According to vdW-DF3-opt1, Ta4VGe3 (I4/mcm) has a density of electronic states g(E) within roughly 0.4 eV on either side of the Fermi level of 0.563 states/eV per atom.
According to r²SCAN, a neutral F vacancy in Ag2IrF6 (P-31m) (27-atom cell, from the pure elements) has a defect formation energy of 3.7 eV.
According to HSE06, Nb_Hf (site 1 of 2) in rhombohedral hafnium indium carbide Hf2InC (R3m, No. 160) (1 in 14) has a density of electronic states g(E) within roughly 0.4 eV on either side of the Fermi level of 0.245 states/eV per atom.
At the LDA level, a neutral Pt interstitial in Sr2HfPtO6 (C2/m) (30-atom cell, from the pure elements) (remark: doubtful: it includes the strain energy of another functional's geometry) shows a defect formation energy of 5.0 eV.
According to r²SCAN+D3(BJ), a neutral Ba vacancy in BaSO4 (Pnma) (48-atom cell) has a calculated largest gap near EF of 6.984 eV and a calculated occupied-unoccupied gap of 0.033 eV.
At the r²SCAN+D3(BJ) level, a two-dimensional crystal of O3-NiO2 (2 layers) shows an electron affinity χ of 7.0 eV.
According to vdW-DF3-opt2, Zr substituting for La (site 1 of 2) in LaAlGe (P63/mmc) (1 in 12) has a density of electronic states g(E) within roughly 0.4 eV on either side of the Fermi level of 0.422 states/eV per atom.
At the vdW-DF-cx level, tetragonal V-W-Cr compound VW2Cr3 (P4/mmm, No. 123) (remark: doubtful: it includes the strain energy of another functional's geometry) shows a formation energy from the elements of 0.0 eV atom⁻¹.
At the HSE06 level, monoclinic Ta-Mo compound TaMo (010) (C2/m, No. 12) (4.5 Å film) shows a density of electronic states g(E) within roughly 0.2 eV on either side of the Fermi level of 1.056 states/eV per atom.
According to GGA-PBEsol, a neutral N vacancy in W2N (P63/mmc) (24-atom cell, W-rich) has a defect formation energy of 2.5 eV.
According to r²SCAN, monoclinic strontium vanadium oxide SrV3O8 (C2/m, No. 12) has an atomic volume of 14 Å³ per atom.
According to r²SCAN, neutral V_S in trigonal RbFeS2O8 (P-3, No. 147) (36-atom cell) (remark: not the ground state; doubtful: two programs disagree under PBEsol) has a M_tot per cell of 15 μB.
At the r²SCAN+D3(BJ) level, a two-dimensional crystal of orthorhombic copper telluride Cu2Te (Cmcm, No. 63) (1 layer) shows an E_vac − EF of 4.3 eV.
According to GGA-PBEsol, tetragonal niobium molybdenum germanide Nb4MoGe3 (I4/mcm, No. 140) has a formation energy from the elements of -0.5 eV atom⁻¹.
At the GGA-PBEsol level, rhombohedral Ir-Co-Al compound Ir2CoAl4 (0001) (R-3m, No. 166) (19.9 Å film) shows an E_vac − EF of 4.5 eV.
At the r²SCAN level, neutral Ga_P (site 1 of 2) in trigonal Ga3Al3N4P2 (P3m1, No. 156) (36-atom cell, from the pure elements) shows a defect formation energy of 1.9 eV.
According to GGA-PBEsol, Hg substituting for Cd in K4CdCl6 (R-3c) (1 in 4) has an a-axis lattice constant of 11.99 angstrom, a cell parameter along the c axis of 14.79 angstrom, an average distance from the dopant site to its 6 nearest neighbors of 2.674 angstrom and a ΔV_atom/V_atom of 0.209 %.
At the rVV10 level, Ti2STe3 (Pm) shows a formation energy from the elements of -0.8 eV atom⁻¹.
At the GGA-PBEsol level, Pb substituting for Al (6-fold site) in Y3Ag2Al7 (C2/m) (1 in 21) shows a density of electronic states g(E) within roughly 0.4 eV on either side of the Fermi level of 0.350 states/eV per atom.
At the SCAN+rVV10 level, Sr2Pt4Si3 (C2) (remark: doubtful: the cell's symmetry or starting geometry may have kept it from a lower structure) shows a density of electronic states g(E) within roughly 0.4 eV on either side of the Fermi level of 0.513 states/eV per atom.
According to mTASK, a neutral P vacancy (site 1 of 2) in RbNaMg2P2 (P4mm) (24-atom cell) has a largest local magnetic moment (spin contribution) of 0.020 μB.
At the r²SCAN+SOC level, orthorhombic Mg-La-Zn-In compound MgLa2Zn4In3 (C222, No. 21) shows a density of electronic states g(E) within roughly 0.4 eV on either side of the Fermi level of 0.364 states/eV per atom.
In experiments on SrAgP (P63/mmc), a = 4.409 Å (X-ray diffraction). At the HSE06 level, hexagonal strontium silver phosphide SrAgP (P63/mmc, No. 194) shows an a-axis lattice constant of 4.417 angstrom, a cell parameter along the c axis of 8.315 angstrom, a crystallographic density Dx of 5.354 g cm⁻³, an avg. NN distance rNN of 2.797 angstrom and a minimum interatomic distance of 2.550 angstrom.
At the GGA-PBEsol level, rhombohedral barium platinum aluminum phosphide Ba2Pt6AlP (R-3m, No. 166) shows a formation energy from the elements of -0.8 eV atom⁻¹.